Computed values

Formula & Space group & System & Functional & V/N [Å³/atom] & experiment \\
\hline
InBiNi2O6 & R3 & - & PBEsol & 10.7 & - \\
ε-Ti$_2$N & - & -1.6% biaxial strain in the (001) plane & LDA & 11.5 & unstrained Ti2N (P42/mnm): volume 12.37 Å³/atom (diffraction) \\
Dy₂RhCoZn₂ & Pnma & - & PBE & 18.2 & - \\
Co$_5$Pt$_2$Cu & P3m1 & - & LDA & 11.7 & - \\
ZrO2 & Pbcn & - & optB88-vdW & 12.5 & ZrO2 (P21/c): volume 11.88 Å³/atom (diffraction) \\
LaAgCu & P$\bar{6}$m2 & - & vdW-DF & 24.4 & - \\
TiAg & P4/nmm & - & LDA & 15.9 & TiAg (P4/mmm): volume 17.17 Å³/atom (diffraction) \\
Rb2TlSbCl6 & Fm-3m & - & PBE & 37.2 & - \\